Calculated properties

When intermetallic ScGa3 (space group I4/mmm) is calculated with a learned potential, on a structure that the potential relaxed and DFT didn't, the V_MLIP (MLIP-relaxed geometry, not DFT-relaxed) is 17.40 Å³ per atom, the E_f (MLIP energy and geometry, not DFT-relaxed) is -0.465 eV per atom and the energy relative to competing phases from a machine-learning potential, on a geometry optimized with the potential but not with DFT is 59 meV per atom. Experimentally, ScGa3 (Pm-3m) has a volume of 17.17 Å³/atom (diffraction).
We ran a learned potential, on a structure that the potential relaxed and DFT didn't on intermetallic Ba4LaPt2In (space group I4/mcm) and found that its V_MLIP (MLIP-relaxed geometry, not DFT-relaxed) is 34.98 Å³ per atom, its E_f (MLIP energy and geometry, not DFT-relaxed) is -0.543 eV per atom and its energy relative to competing phases from a machine-learning potential, on a geometry optimized with the potential but not with DFT is 95 meV per atom.
We ran a learned potential, on a structure that the potential relaxed and DFT didn't on intermetallic CsCu4Sn5 (space group P-6m2) and found that its V_MLIP (MLIP-relaxed geometry, not DFT-relaxed) is 23.12 Å³ per atom, its E_f (MLIP energy and geometry, not DFT-relaxed) is -0.029 eV per atom and its energy relative to competing phases from a machine-learning potential, on a geometry optimized with the potential but not with DFT is 103 meV per atom.
We ran a learned potential, on a structure that the potential relaxed and DFT didn't on CaNb12SnSi4C6 (space group P-6) and found that its V_MLIP (MLIP-relaxed geometry, not DFT-relaxed) is 14.53 Å³ per atom, its E_f (MLIP energy and geometry, not DFT-relaxed) is -0.525 eV per atom and its energy relative to competing phases from a machine-learning potential, on a geometry optimized with the potential but not with DFT is 198 meV per atom.
When Nb2WCN2 (space group Amm2) is calculated with a learned potential, on a structure that the potential relaxed and DFT didn't, the V_MLIP (MLIP-relaxed geometry, not DFT-relaxed) is 10.58 Å³ per atom, the E_f (MLIP energy and geometry, not DFT-relaxed) is -0.863 eV per atom and the energy relative to competing phases from a machine-learning potential, on a geometry optimized with the potential but not with DFT is 50 meV per atom.
We ran a learned potential, on a structure that the potential relaxed and DFT didn't on NaCaC3 (sodium calcium carbide) (space group I213) and found that its V_MLIP (MLIP-relaxed geometry, not DFT-relaxed) is 15.47 Å³ per atom, its E_f (MLIP energy and geometry, not DFT-relaxed) is -0.004 eV per atom and its energy relative to competing phases from a machine-learning potential, on a geometry optimized with the potential but not with DFT is 115 meV per atom.
When Sc2AlN (scandium aluminum nitride) (space group Cmcm) is calculated with a learned potential, on a structure that the potential relaxed and DFT didn't, the V_MLIP (MLIP-relaxed geometry, not DFT-relaxed) is 15.42 Å³ per atom, the E_f (MLIP energy and geometry, not DFT-relaxed) is -1.218 eV per atom and the energy relative to competing phases from a machine-learning potential, on a geometry optimized with the potential but not with DFT is 89 meV per atom.
When MgZr2NbCN3 (space group P4/mmm) is calculated with a learned potential, on a structure that the potential relaxed and DFT didn't, the V_MLIP (MLIP-relaxed geometry, not DFT-relaxed) is 11.32 Å³ per atom, the E_f (MLIP energy and geometry, not DFT-relaxed) is -1.376 eV per atom and the energy relative to competing phases from a machine-learning potential, on a geometry optimized with the potential but not with DFT is 65 meV per atom.
When Ca15YBiSi7O32 (space group Pm) is calculated with a learned potential, on a structure that the potential relaxed and DFT didn't, the V_MLIP (MLIP-relaxed geometry, not DFT-relaxed) is 13.83 Å³ per atom, the E_f (MLIP energy and geometry, not DFT-relaxed) is -3.328 eV per atom and the energy relative to competing phases from a machine-learning potential, on a geometry optimized with the potential but not with DFT is 45 meV per atom.
When Pt3InGe5 (platinum indium germanide) (space group Imm2) is calculated with a learned potential, on a structure that the potential relaxed and DFT didn't, the V_MLIP (MLIP-relaxed geometry, not DFT-relaxed) is 18.27 Å³ per atom, the E_f (MLIP energy and geometry, not DFT-relaxed) is -0.330 eV per atom and the energy relative to competing phases from a machine-learning potential, on a geometry optimized with the potential but not with DFT is 36 meV per atom.
When Sc9Ti2V2C11 (space group P-1) is calculated with a learned potential, on a structure that the potential relaxed and DFT didn't, the V_MLIP (MLIP-relaxed geometry, not DFT-relaxed) is 12.80 Å³ per atom, the E_f (MLIP energy and geometry, not DFT-relaxed) is -0.586 eV per atom and the energy relative to competing phases from a machine-learning potential, on a geometry optimized with the potential but not with DFT is 89 meV per atom.
When intermetallic Zr5Cd4 (space group Im-3m) is calculated with a learned potential, on a structure that the potential relaxed and DFT didn't, the V_MLIP (MLIP-relaxed geometry, not DFT-relaxed) is 21.59 Å³ per atom, the E_f (MLIP energy and geometry, not DFT-relaxed) is 0.010 eV per atom and the energy relative to competing phases from a machine-learning potential, on a geometry optimized with the potential but not with DFT is 158 meV per atom.
We ran a learned potential, on a structure that the potential relaxed and DFT didn't on Mo2PtN (molybdenum platinum nitride) (space group P63/mmc) and found that its V_MLIP (MLIP-relaxed geometry, not DFT-relaxed) is 12.55 Å³ per atom, its E_f (MLIP energy and geometry, not DFT-relaxed) is -0.280 eV per atom and its energy relative to competing phases from a machine-learning potential, on a geometry optimized with the potential but not with DFT is 127 meV per atom.
We ran a learned potential, on a structure that the potential relaxed and DFT didn't on La16ScRh15In7C (space group Cm) and found that its V_MLIP (MLIP-relaxed geometry, not DFT-relaxed) is 23.13 Å³ per atom, its E_f (MLIP energy and geometry, not DFT-relaxed) is -0.664 eV per atom and its energy relative to competing phases from a machine-learning potential, on a geometry optimized with the potential but not with DFT is 74 meV per atom.
When CuTi2O4 (copper titanium oxide) (space group Fd-3m) is calculated with a learned potential, on a structure that the potential relaxed and DFT didn't, the V_MLIP (MLIP-relaxed geometry, not DFT-relaxed) is 10.77 Å³ per atom, the E_f (MLIP energy and geometry, not DFT-relaxed) is -2.601 eV per atom and the energy relative to competing phases from a machine-learning potential, on a geometry optimized with the potential but not with DFT is 198 meV per atom.
We ran a learned potential, on a structure that the potential relaxed and DFT didn't on LiGe2 (lithium germanide) (space group F-43m) and found that its V_MLIP (MLIP-relaxed geometry, not DFT-relaxed) is 19.44 Å³ per atom, its E_f (MLIP energy and geometry, not DFT-relaxed) is 0.039 eV per atom and its energy relative to competing phases from a machine-learning potential, on a geometry optimized with the potential but not with DFT is 230 meV per atom.
When Ca6Mg19Sn4 (space group F-43m) is calculated with a learned potential, on a structure that the potential relaxed and DFT didn't, the V_MLIP (MLIP-relaxed geometry, not DFT-relaxed) is 26.01 Å³ per atom, the E_f (MLIP energy and geometry, not DFT-relaxed) is -0.138 eV per atom and the energy relative to competing phases from a machine-learning potential, on a geometry optimized with the potential but not with DFT is 147 meV per atom.
We ran a learned potential, on a structure that the potential relaxed and DFT didn't on BiAs3O6 (space group P21212) and found that its V_MLIP (MLIP-relaxed geometry, not DFT-relaxed) is 15.77 Å³ per atom, its E_f (MLIP energy and geometry, not DFT-relaxed) is -1.286 eV per atom and its energy relative to competing phases from a machine-learning potential, on a geometry optimized with the potential but not with DFT is 77 meV per atom.
We ran a learned potential, on a structure that the potential relaxed and DFT didn't on KTi6Nb3Pb2Sn3 (space group C2/m) and found that its V_MLIP (MLIP-relaxed geometry, not DFT-relaxed) is 21.33 Å³ per atom, its E_f (MLIP energy and geometry, not DFT-relaxed) is -0.284 eV per atom and its energy relative to competing phases from a machine-learning potential, on a geometry optimized with the potential but not with DFT is 60 meV per atom.